First-principles data

Al2 O15 Re2 V2 (R-3m) was studied in r²SCAN, where its atomic volume equals 16.1 Å^3/atom. Within r2SCAN+rVV10, HgCd2F6 (P-3m1) (remark: or more) is found to have a m_h* along the heaviest direction of 50 m_e. a Cd5 N3 Ti4(0001) slab (R3m) (alternative slab cut) was studied in r²SCAN, where its surface energy per unit area equals 0.37 J/m². Within r²SCAN, KPb4LaF12 (Cmmm) is found to have a computed bandgap of 4.78 eV. Within r²SCAN, Tb2Ni2Al (Immm) is found to have a mass density of 8.25 g/cc, an energy relative to the most stable decomposition products of -11 meV atom⁻¹ and a DOS at the Fermi level of 0.58 per eV per atom. Within HSE06 with charged-cell correction, the 4H polytype of SiC containing 10^20.7 Al dopant atoms/cm³ after 2200 °C growth in a 10^−4 bar hydrogen ambient with anion share 1 followed by annealing at 1250 °C (remark: hydrogen from H2 or its compound with the anion, whichever gives it the lower chemical potential) is found to have an acceptor ionisation energy of 0.213 eV. Within r2SCAN+rVV10, KBCl4 (Cmcm) is found to have an atomic volume of 27.0 Å^3/atom. Pd4 Y3 (R-3) was studied in r²SCAN, where its mass density equals 7.98 g/cc, its energy relative to the most stable decomposition products equals -7 meV atom⁻¹, its cohesive energy (E_coh) equals 5.04 eV atom⁻¹ and its DOS at the Fermi level equals 0.39 per eV per atom. Within VASP (PBEsol with hybrid band edges), a crystal of GaP with magnesium doping of 10^17.6 per cm³, thermally annealed at 550 °C following 720 °C growth at anion share 1 under hydrogen at 10^−1 bar is found to have a log10 of the hole concentration in cm⁻³ of 17.12, an acceptor ionisation energy of 0.0392 eV and a thermodynamic supersaturation of 0.471 eV. Within DD-RSH-CAM with spin-orbit coupling, Na5ICl4 (I4/m) is found to have a computed bandgap of 7.42 eV. zinc-blende GaAs was studied in r2SCAN+rVV10, where its atomic volume equals 22.5 Å^3/atom. When GaAs (F-43m) is measured, the volume is 22.59 Å³/atom (diffraction). Th2Pd2In (P4/mbm) was studied in r²SCAN, where its formation energy from the elements equals -0.84 eV atom⁻¹. Ba2 F1 In1 O3 (P4/nmm) was studied in r²SCAN, where its atomic volume equals 17.4 Å^3/atom. ThRuGe2 (Cmcm) was studied in r²SCAN, where its magnetic moment equals 0.00 Bohr magnetons per atom. KNaO (P4/nmm) (ion: Na, by: vacancy) was studied in the learned potential PET-MAD (on structures that it relaxed and DFT didn't), where its E_m for Na vacancy migration (ML potential) equals 0.40 eV and its Na vacancy migration barrier for 3D diffusion (machine-learning potential) equals 2.12 eV. Within GGA-PBEsol, Re51 Sn1 (P-6) is found to have a formation energy from the elements of 0.02 eV atom⁻¹.